Calculated properties

* Ge3Si3N8 (P-6), -1.2% biaxial strain in the (0001) plane: HSE06 calculated band gap 4.91 eV
* ordered W<sub>0.5</sub>Mo<sub>0.5</sub>O<sub>3</sub> (No. 51), +3.6% shear, axes [100] and [001]: HSE06@PBE calculated band gap 1.77 eV
* RbCd<sub>2</sub>AsTe (No. 119): PBE+D3(BJ) calculated band gap 0.00 eV
* GeSi<sub>2</sub>N<sub>4</sub> (No. 160), external pressure of 5 GPa: GFN1-xTB (tight binding) calculated band gap 2.96 eV
* ordered GeTe<sub>0.5</sub>Se<sub>0.5</sub> (No. 26): HSE06 calculated band gap 0.96 eV
* Cd2Zn5STe6 (R3m): HSE06 calculated band gap 1.09 eV
* RbCdBr<sub>3</sub> (No. 194): r2SCAN calculated band gap 3.43 eV
* FeSe, nanosheet, ε = +2% along the shortest lattice translation, zero transverse strain: PW91 (remark: doubtful) calculated band gap 0.00 eV
* La<sub>2</sub>Ti<sub>2</sub>O<sub>7</sub> pyrochlore, biaxially strained by +3% in the (110) plane, cell otherwise fixed: HSEsol calculated band gap 4.14 eV [lab value: unstrained La2Ti2O7 (P21): optical gap = 4.0 eV]
* Mg<sub>4</sub>Ta<sub>2</sub>S<sub>9</sub> (No. 165): HSE06@PBE calculated band gap 2.09 eV
* CdHgSSe (No. 160), uniaxially strained by +2.4% along [0001], zero transverse strain: HSEsol calculated band gap 0.60 eV
* Sn<sub>2</sub>Si<sub>3</sub>C<sub>4</sub>Ge (No. 160): r2SCAN calculated band gap 0.00 eV
* V<sub>2</sub>S<sub>5</sub> (No. 139): revPBE calculated band gap 0.00 eV
* GeSe<sub>2</sub>, nanosheet: r2SCAN calculated band gap 0.23 eV
* B<sub>4</sub>P<sub>2</sub>AsSb (No. 8): r2SCAN calculated band gap 0.74 eV
* Hf2SrBaO6 (P4/mmm), P4/mmm-type order, 33% pairs of dissimilar atoms: PBEsol calculated band gap 3.52 eV
* Ga2PAs (Cm): PBE calculated band gap 0.81 eV [lab value: Ga2PAs (alloy, F-43m): band gap = 2.0 eV (300 K)]
* HfSiO4 (Fmmm): HSE06@PBE calculated band gap 5.90 eV [lab value: HfSiO4 (amorphous): band gap = 6.0 eV]
* KLiTa<sub>2</sub>O<sub>6</sub> (No. 146): LAK calculated band gap 3.57 eV
* Ga8PAs7 (Cm), +3.6% shear strain between [001] and [010]: HSE06@PBE calculated band gap 0.87 eV
* h-BN (P63/mmc): PBE calculated band gap 3.52 eV [lab value: band gap = 6.1 eV (h-BN)]
* Ca3GeS (Imma), -4.5% uniaxial strain along [010]: LDA calculated band gap 0.37 eV
* Hf2N2O (Cmc21): r2SCAN calculated band gap 3.76 eV
* InBAsSb (No. 25): RPBE calculated band gap 0.00 eV
* Ta<sub>3</sub>Nb<sub>3</sub>Ru<sub>2</sub>C<sub>4</sub> (No. 164), +1% strain applied along the [1-100] axis: PBE calculated band gap 0.00 eV
* wurtzite InSb (P63mc): PBE0 calculated band gap 1.22 eV [lab value: InSb (cubic, F-43m): band gap = 0.18 eV (300 K)]
* TiC (No. 194): revPBE calculated band gap 0.00 eV
* AlNbO<sub>4</sub> (No. 44): PBEsol calculated band gap 3.67 eV
* Na<sub>2</sub>SO<sub>4</sub>-V: B3LYP calculated band gap 7.28 eV
* WVSe<sub>2</sub>Te<sub>2</sub> (No. 187): LDA calculated band gap 0.00 eV
* LiPd2FeO4 (C2/m), +3% biaxial strain in the (010) plane: PBE calculated band gap 0.00 eV
* MoSSe, nanosheet: HSE06 calculated band gap 2.23 eV